crystal	space group	case	functional	remark	formation energy [eV per atom]	experimental value
In3Al2GaN5As	Cm	-	PET-OMat-S (machine-learned potential)	-	-0.24	-
orthorhombic Nb<sub>2</sub>Ni<sub>2</sub>GeSi	Pmc2<sub>1</sub>	-	LDA	doubtful: it includes the strain energy of another functional's geometry	-0.67	-
trigonal ZrPt<sub>2</sub>S<sub>3</sub>Se<sub>3</sub>	P3m1	-	r2SCAN+D3(BJ)	-	-0.87	-
rhombohedral Ti<sub>4</sub>C<sub>3</sub>As	R-3m	-	PET-OMAD-S (machine-learned potential)	-	-0.94	-
LiCoSi2O6	R3	-	HSE06	-	-2.27	-
Au8Ag3	C2/m	-	PET-OMat-S (machine-learned potential)	-	-0.06	-
hexagonal LuS	P6<sub>3</sub>/mmc	-	MACE-MPA-0 (machine-learned potential)	-	-1.85	LuS (Fm-3m): formation enthalpy -416.6 kJ/mol (powder, 298 K, Knudsen effusion mass spectrometry with Gibbs-Duhem integration)
trigonal ZrNbGaC	P3m1	P3m1 order with 33% unlike pairs	HSE06	doubtful: it includes the strain energy of another functional's geometry	-0.78	-
tetragonal Pb<sub>3</sub>SnSe<sub>2</sub>Te<sub>2</sub>	P4/mmm	-	r²SCAN	-	-0.50	-
cubic CaTiPb<sub>2</sub>O<sub>6</sub>	F-43m	-	LDA	doubtful: it includes the strain energy of another functional's geometry	-2.20	-
trigonal Ba<sub>3</sub>Mg<sub>2</sub>Cu<sub>2</sub>As<sub>4</sub>	P-3m1	-	PBEsol	-	-0.85	-
rhombohedral Pt<sub>2</sub>Cu<sub>2</sub>Al	R-3m	-	r2SCAN+rVV10	-	-0.14	-
tetragonal Pb<sub>2</sub>HfSe<sub>4</sub>	I4/mmm	-	PET-MAD-S 1.6 (machine-learned potential)	-	-0.80	-
cubic Li<sub>3</sub>PO<sub>4</sub>	P-43m	-	MACE-MPA-0 (machine-learned potential)	-	-2.49	Li3PO4 (orthorhombic): formation enthalpy -2092 kJ/mol
CaSF6	C2/m	-	r²SCAN	-	-2.42	-
tetragonal GaInPAs	I-4m2	-	HSE06	-	-0.38	-